Simulation summary

- TlTiTe2 (P-3m1, trigonal): DFT-r2SCAN crystallographic density D_x 7.16 g/cm3, energy above the convex hull of competing phases 12 meV per atom, atomisation energy per atom 3.49 eV/atom, electronic DOS g(E_F) 0.25 per eV per atom
- La2MgGeO6 (R-3): DFT-r2SCAN crystallographic density D_x 6.66 g/cm3, energy above the convex hull of competing phases -26 meV per atom, atomisation energy per atom 6.15 eV/atom
- Zn3BeSe4 (P-43m, cubic): DD-RSH-CAM with spin-orbit coupling calculated E_g 3.52 eV
- Co3RuPd2 (P-3m1): DFT-r2SCAN (remark: the magnetic order is undecided) maximum local magnetic moment 2.11 Bohr magnetons, saturation magnetization 0.00 T, magnitude of the spin polarisation P at the Fermi energy 0.00 %, E(lowest non-FM order) − E(FM) -9 meV per magnetic atom
- Cs2Mg2CdS4 (Ibam): r²SCAN+rVV10 crystallographic density D_x 3.65 g/cm3, energy above the convex hull of competing phases 0 meV per atom, atomisation energy per atom 3.54 eV/atom
- Li29MgZnO(CN2)15(NH2) (Cm): an optimally tuned hybrid (PBE-based) tuned SR EXX fraction 41.5 %, spread Ω of the Wannier function used in the optimal tuning 2.76 Å²
- MnP-type nickel monosilicide (Pnma, orthorhombic): r²SCAN, from the Fermi surface average plasma frequency 5.43 eV; vs measured: plasma energy 3.8 eV (Drude fit to optical constants)
- CsTa16C8P4O2Se6 (P-6m2, hexagonal): DFT-r2SCAN crystallographic density D_x 9.31 g/cm3, atomisation energy per atom 7.08 eV/atom, electronic DOS g(E_F) 0.293 per eV per atom